RbBa2PuO6 [No. 14] was studied in r²SCAN+U, where its magnetization equals 0.063 T.
Y3Ga3Ge [No. 44] was studied in r2SCAN, where its magnetization equals 0.046 T and its spin polarization ratio at the Fermi level equals 6 %.
Eu11Zn6Sb12 [No. 12] was studied in r²SCAN+rVV10, where its magnetization equals 1.09 T and its spin polarization ratio at the Fermi level equals 78 %.
CoPdIrO6 [P-31c] was studied in r²SCAN+U, where its magnetization equals 0.001 T and its spin polarization ratio at the Fermi level equals -19 %.
Ni2IrB [No. 63] was studied in r2SCAN, where its magnetization equals 0.19 T and its spin polarization ratio at the Fermi level equals -36 %.
Within r²SCAN+U, AgNi2Cl6 [P-31m] is found to have a magnetization of 0.19 T and a spin polarization ratio at the Fermi level of 100 %.
Ce2PaO6 [Immm] was studied in r2SCAN, where its magnetization equals 0.095 T and its spin polarization ratio at the Fermi level equals 100 %.
Within r²SCAN+rVV10, Sr6As2PTe [No. 14] is found to have a magnetization of 0.031 T and a spin polarization ratio at the Fermi level of 83 %.
Within r²SCAN+rVV10, CsHfCl14 [P1] is found to have a magnetization of 0.024 T.
Within r2SCAN, Ba3LaHf2O9 [No. 164] is found to have a magnetization of 0.048 T and a spin polarization ratio at the Fermi level of -97 %.
La10In3Te3 [No. 189] was studied in r2SCAN, where its magnetization equals 0.041 T and its spin polarization ratio at the Fermi level equals 12 %.
Within r2SCAN, Ni5Cu3 [R-3m] is found to have a magnetization of 0.36 T and a spin polarization ratio at the Fermi level of -62 %.
Fe2Rh [No. 63] was studied in r2SCAN, where its magnetization equals 2.12 T and its spin polarization ratio at the Fermi level equals -40 %.
In the lab, Mn2CoGe (F-43m) shows a saturation moment per atom of 0.7475 μB (polycrystal, 5 K, SQUID). Mn2CoGe [No. 123] was studied in r2SCAN, where its magnetization equals 1.95 T and its spin polarization ratio at the Fermi level equals 39 %.
Within r2SCAN, Nb3Co6Si2 [No. 229] is found to have a magnetization of 0.24 T and a spin polarization ratio at the Fermi level of -22 %.
Ba2CaAlSi2 [No. 72] was studied in r2SCAN, where its magnetization equals 0.053 T and its spin polarization ratio at the Fermi level equals 62 %.
Within r²SCAN+U, Rb4U3O10 [No. 65] is found to have a magnetization of 0.039 T.
Sc6NiRh [No. 139] was studied in r2SCAN, where its magnetization equals 0.28 T and its spin polarization ratio at the Fermi level equals 52 %.
Experiment gives UAuSb2 (P4/nmm) a saturation moment per atom of 0.2 μB (1.9 K, spontaneous magnetization). UAuSb2 [No. 129] was studied in r2SCAN, where its magnetization equals 0.31 T and its spin polarization ratio at the Fermi level equals 64 %.
LiV3Cl8 [R-3m] was studied in r²SCAN+U+rVV10, where its magnetization equals 0.36 T and its spin polarization ratio at the Fermi level equals 100 %.
Within r²SCAN+U+rVV10, KCd2MnBr8 [P-1] is found to have a magnetization of 0.13 T.
Fe4Co3Rh [P4/mmm] was studied in r2SCAN, where its magnetization equals 2.30 T and its spin polarization ratio at the Fermi level equals -41 %.
Within r²SCAN+rVV10, Sr6PtBi2 [No. 189] is found to have a magnetization of 0.031 T and a spin polarization ratio at the Fermi level of -52 %.
Within r2SCAN, Fe2Rh5Ge [No. 55] is found to have a magnetization of 1.07 T and a spin polarization ratio at the Fermi level of 5 %.